{"compound": "B27 titanium monosilicide", "system": "+3% [001] uniaxial strain", "method": "DFT (PBE)", "unit-cell edge length a [Å]": 6.489, "b-axis lattice constant [Å]": 3.628, "c-axis lattice parameter [Å]": 5.159, "density ρ [g/cm³]": 4.153, "average nearest-neighbor distance [Å]": 2.499, "smallest first-neighbour distance of titanium [Å]": 2.580, "expt.": "TiSi (Pnma): a = 6.55, b = 3.64, c = 4.99 Å (published cell of synthetic TiSi, on the paper's own axes); unstrained TiSi (Pnma): density = 4.21 g/cm³ (X-ray)"}
{"compound": "C40 tungsten disilicide", "system": "(0001)-plane biaxial strain: -3.6%, cell clamped out of plane", "method": "HSE06 hybrid DFT", "calculated band gap [eV]": 0.62, "expt.": "WSi2 (hexagonal, P6222): band gap = 0.4 eV (film, resistivity vs temperature)"}
{"compound": "TiPt3SSe7", "space_group": "P3m1", "system": "-2.4% biaxial strain in the (11-20) plane", "method": "PBE+D3(BJ)", "unit-cell edge length a [Å]": 3.644, "c-axis lattice parameter [Å]": 19.91, "density ρ [g/cm³]": 8.675, "average nearest-neighbor distance [Å]": 2.486, "smallest first-neighbour distance of titanium [Å]": 2.441, "d_max from Ti to its first coordination shell [Å]": 2.621}
{"compound": "Sr3Hf2TiO9", "space_group": "P-3m1, No. 164", "method": "DFT (PBEsol)", "volume [Å^3/atom]": 13.1}
{"compound": "WTi2Se6", "space_group": "C2/m", "method": "r2SCAN+rVV10", "density of states N(E) averaged over approximately EF ± 0.2 eV [states/eV per atom]": 0.504}
{"compound": "Ta3NbO10", "space_group": "Pm", "method": "DFT (PBE)", "remark": "doubtful: it includes the strain energy of another functional's geometry", "E_form [eV atom⁻¹]": -2.78}
{"compound": "Sc2InN3", "space_group": "Immm", "system": "-3.6% uniaxial strain along [100]", "method": "AM05", "calculated Eg (direct) [eV]": 1.544}
{"compound": "Sb4Se3Te3", "system": "atomically thin sheet", "method": "rSCAN", "VBM depth below vacuum [eV]": 5.31}
{"compound": "In2GeSnO7", "space_group": "Cm, No. 8", "method": "DFT (PBE)", "mean distance between the tin site and the 4 closest atoms [Å]": 1.990}
{"compound": "BaTaO3", "space_group": "Pm-3m, No. 221", "system": "with the lattice vectors of BaPaO3", "method": "MACE-MPA-0 (machine-learned potential)", "isotropic shear modulus μ (Hill approximation) [GPa]": 33.44, "E_VRH [GPa]": 78.77, "C11 [GPa]": 66.45, "C12 [GPa]": 27.85, "C44 [GPa]": 48.32, "Hill-averaged Poisson ratio": 0.178}
{"compound": "Ba2InNbO6 (barium indium niobate)", "space_group": "P4/mmm, No. 123", "method": "DFT (PBE)", "density ρ [g/cm³]": 6.481, "average nearest-neighbor distance [Å]": 2.200, "unit-cell edge length a [Å]": 4.170, "c-axis lattice parameter [Å]": 8.523, "mean distance between the indium site and the 6 closest atoms [Å]": 2.164}
{"compound": "Au2Cu", "space_group": "P-3m1", "method": "DFT (PBE)", "unit-cell edge length a [Å]": 2.894, "c-axis lattice parameter [Å]": 6.694, "density ρ [g/cm³]": 15.65, "average nearest-neighbor distance [Å]": 2.685, "smallest first-neighbour distance of gold [Å]": 2.685, "d_max from Au to its first coordination shell [Å]": 2.998}
{"compound": "Al5InN6", "space_group": "C2/m, No. 12", "method": "DFT-LDA", "calculated band gap [eV]": 3.25}
{"compound": "HfZrO4", "space_group": "Cmmm", "method": "DFT (PBEsol)", "volume [Å^3/atom]": 12.5}
{"compound": "CeB3C3", "space_group": "R3m", "method": "DFT (PBEsol)", "volume [Å^3/atom]": 9.4}
{"compound": "NbWO4", "space_group": "P2_1/c, No. 14", "method": "DFT (PBE)", "calculated band gap [eV]": 0.00}
{"compound": "delafossite CuTaN2", "space_group": "R-3m", "system": "-2% uniaxial strain along [1-100]", "method": "r2SCAN meta-GGA", "calculated band gap [eV]": 0.65, "expt.": "unstrained CuTaN2 (R-3m): optical gap = 1.5 eV (powder, diffuse reflectance)"}
{"compound": "CoPtCu", "space_group": "P3m1", "method": "MACE-MPA-0 (machine-learned potential)", "volume [Å^3/atom]": 13.2}
{"compound": "AlPO4 (aluminum phosphate)", "space_group": "I-4, No. 82", "method": "DFT-LDA", "calculated Eg (direct) [eV]": 5.987}
{"compound": "ZrPtGe2", "space_group": "Pmn2_1, No. 31", "system": "shear strain of +1.5% between the [010] and [100] directions", "method": "DFT (PBE)", "density of states N(E) averaged over approximately EF ± 0.2 eV [states/eV per atom]": 0.409, "strain energy [meV per atom]": 0.739, "shear stress τ [GPa]": 0.867}
{"compound": "Sr2TiMnO6", "space_group": "P4/mmm, No. 123", "system": "(001) in-plane biaxial strain of -1.6%", "method": "DFT (PBEsol)", "remark": "not the ground state; doubtful", "density of states N(E) averaged over approximately EF ± 0.2 eV [states/eV per atom]": 0.066, "spin polarization near the Fermi level [%]": 98.83}
{"compound": "Cd3Zn3S5Te", "space_group": "P3m1, No. 156", "method": "PET-OMAD-S (machine-learned potential)", "remark": "without LO-TO splitting", "top zone-centre optical mode [cm^-1]": 330}
{"compound": "W2MoO9", "space_group": "Cmmm, No. 65", "system": "-1.6% [001] uniaxial strain", "method": "DFT (PBE)", "strain energy [meV per atom]": 7.177, "uniaxial stress (tension positive) [GPa]": -9.243}
{"compound": "Na2PtZn", "space_group": "P4/mmm, No. 123", "method": "DFT (PBEsol)", "density ρ [g/cm³]": 6.663, "average nearest-neighbor distance [Å]": 2.504, "unit-cell edge length a [Å]": 3.851, "c-axis lattice parameter [Å]": 5.148, "mean distance between the sodium site and the 10 closest atoms [Å]": 2.925}